First-principles data

According to DFT (LDA), AlB2N2P in P3m1 (-0.75% biaxial strain in the (0001) plane) has a strain energy of 1.691 meV atom⁻¹ and an average in-plane normal stress (+ tensile, − compressive) of -3.791 GPa. At the DFT-PBEsol level, magnesia (MgO) shows a Hill shear modulus of 127.6 GPa, an aggregate Young's modulus Y (VRH) of 302.9 GPa, a C11 of 300.1 GPa, a C12 of 91.67 GPa and a C44 of 146.0 GPa. As measured, it has a shear modulus of 130.2 GPa (periclase (rocksalt), 298 K, adiabatic), a Young's modulus of 320 GPa (cubic), a C11 of 286 GPa (single crystal, 293 K, ultrasonic), a C12 of 92 GPa (single crystal) and a C44 of 148 GPa (periclase, single crystal, 298 K). According to PET-OMAD-S (machine-learned potential), cubic Li<sub>3</sub>Au in Fm-3m, No. 225 (+1.5% uniaxial strain along [001]) has a mean atomic volume of 15.0 Å^3/atom. Experiment gives unstrained Li3Au (Fm-3m) a volume of 15.64 Å³/atom (diffraction). At the DFT-PBEsol level, gallium(III) phosphide (GaP) (+0.5% biaxial strain in the (001) plane) shows a polycrystalline longitudinal sound velocity of 6.091 km/s, an aggregate shear-wave velocity V<sub>S</sub> of 3.572 km/s and an elastic Debye temperature θ<sub>D</sub> of 432.9 K. Measurements on unstrained GaP (F-43m) find a longitudinal speed of sound of 6.3 km/s and a transverse speed of sound of 3.75 km/s. Measurements on unstrained GaP (zincblende, F-43m) find a Debye temperature of 456 K.